Compound, Symmetry, System, expt., Functional, Remark, Result
Y3GeC, "Pm-3m, No. 221", -, -, r2SCAN, -, volume 22.2 Å3/atom
VFe5Al2, R-3m, -, -, PBEsol, doubtful, formation energy from the elements -0.32 eV/atom
Ti3SSe3Te2, "P3m1, No. 156", -, -, rev-vdW-DF2, -, N(E) within ~0.2 eV of EF 0.423 states/eV per atom
SbOCl, P4/nmm, on the lattice of SbOBr, -, r²SCAN+D3(BJ), -, median of the energy distribution of optical transitions 5.880 eV
ZnPtRhHf, "I-4m2, No. 119", -, -, PET-OMat-S (machine-learned potential), -, bulk elastic modulus 183 GPa
ScInN2, P3m1, -, -, WC, -, me* 0.20 m_0
Fe6C3N2, R-3m, -, -, r²SCAN+rVV10, -, calculated band gap 0.00 eV
Mo2WTaS8, "Cm, No. 8", -, -, r²SCAN+D3(BJ), -, volume 18.2 Å3/atom
Tl2MnSnTe4, I-42m, -, -, MN15-L, -, net spin moment 0.00 μB per atom
Sc4La2As2S, "Cm, No. 8", -, -, BEEF-vdW, -, N(E) within ~0.2 eV of EF 1.031 states/eV per atom
GaIn3PAs3, "Cm, No. 8", (001)-plane biaxial strain: +1%, -, r2SCAN, -, unit cell dimension a 14.09 angstrom; unit-cell parameter b 4.246 angstrom; lattice constant c 7.234 angstrom; ρ_calc 5.227 g/cm3; mean nearest-neighbour (NN) spacing 2.527 angstrom; minimum distance from P to its nearest neighbors 2.403 angstrom
Ga2InLa6, "P-62m, No. 189", -, -, HSE06, -, N(E) within ~0.2 eV of EF 0.638 states/eV per atom
InAlFe3Si3, "P-1, No. 2", (001)-plane biaxial strain: +2%, -, LDA, doubtful: the gap is so narrow that the bands may be crossed or inverted, calculated band gap 0.09 eV
Sn3Mg4GeP8, "P1, No. 1", -, -, PET-MAD-S 1.6 (machine-learned potential), -, bulk elastic modulus 60 GPa
HgMgSi2P4, "I-4, No. 82", -, -, r2SCAN, -, calculated band gap 1.78 eV
Al2NiCo, "P4/mmm, No. 123", -, -, GAM, -, lowest zone-centre optic mode frequency (negative when imaginary) 199.0 cm-1
W2Mo2CrC5, Amm2, -, -, PET-OMat-S (machine-learned potential), -, volume 10.1 Å3/atom
Cd2CaP2, "P-3m1, No. 164", (0001)-plane biaxial strain: +1%, unstrained Cd2CaP2 (P-3m1): volume = 22.28 Å³/atom (diffraction), PET-MAD-S 1.6 (machine-learned potential), -, volume 22.7 Å3/atom
Pd6FeSb, "P4/mmm, No. 123", -, -, PBEsol, -, N(E) within ~0.2 eV of EF 0.660 states/eV per atom; spin polarization P close to the Fermi level -42.26 %; largest local magnetic moment (spin contribution) 3.441 μ_B
body-centered cubic palladium, -, -, Pd (Fm-3m): density = 12 g/cm³ (near STP), r2SCAN, -, ρ_calc 11.70 g/cm3; mean nearest-neighbour (NN) spacing 2.697 angstrom; unit cell dimension a 3.114 angstrom; shortest interatomic distance involving Pd 2.697 angstrom
FeMn3Hf2, "R-3m, No. 166", -, -, OFR2, -, net spin moment 0.60 μB per atom
Ni2CrS4, "P-1, No. 2", fixed CrV2S4 cell, -, r2SCAN, -, N(E) within ~0.4 eV of EF 0.516 states/eV per atom; spin polarization P close to the Fermi level 22.09 %; largest local magnetic moment (spin contribution) 2.652 μ_B
Co3PdNi4, C2/m, -1% biaxial strain in the (100) plane, -, PBEsol, -, N(E) within ~0.2 eV of EF 1.092 states/eV per atom; spin polarization P close to the Fermi level -70.85 %; largest local magnetic moment (spin contribution) 1.720 μ_B; strain energy 2.176 meV atom⁻¹; direction-averaged in-plane stress σip (positive for tension) -3.265 GPa
TlSe-type GaInSe2, "I4/mcm, No. 140", -, -, r2SCAN, -, volume 26.1 Å3/atom
Al3Ni2Fe, "P4/mmm, No. 123", -, -, PBEsol, -, R(589 nm) 50.07 %; refractive index at 589 nm 2.383; 589 nm extinction coefficient 2.765; refractive index at 193 nm 2.017; 193 nm extinction coefficient 2.406
VSi2C3, "Cm, No. 8", -, -, PBEsol+DMFT, -, calculated band gap 0.00 eV
Sn4MgN5, "Immm, No. 71", -, -, PBEsol, -, Debye temperature derived from elastic moduli 427.6 K
InSnO4, "I-4m2, No. 119", (110)-plane biaxial strain: -2.4%, -, PBEsol, -, volume 14.2 Å3/atom
Pt2AuCu2Pd3, C2/m, +1.2% uniaxial strain along [010], -, r2SCAN, -, maximum first-shell Pd–neighbour separation r_max 2.760 angstrom; average transverse strain -0.467 %
SnWS2Se2, "P3m1, No. 156", -, -, rev-vdW-DF2, -, formation energy from the elements -0.35 eV/atom
Mo4TaCo, "Cmmm, No. 65", -, -, PET-OMat-S (machine-learned potential), -, arithmetic mean of the Voigt and Reuss shear moduli 81.33 GPa; polycrystalline Young's modulus (Hill) 216.4 GPa; Poisson's ratio νH in the Hill approximation 0.331; longitudinal wave speed cL in a polycrystal 5.370 km/s; shear sound speed (polycrystalline) 2.701 km/s; Debye temperature derived from elastic moduli 361.8 K
Cd8IrCu3, "Pm-3m, No. 221", fixed Cu3IrIn8 cell, -, r2SCAN, -, mean nearest-neighbour (NN) spacing 2.734 angstrom; avg. NN distance at the Cd site (4 neighbors) 2.734 angstrom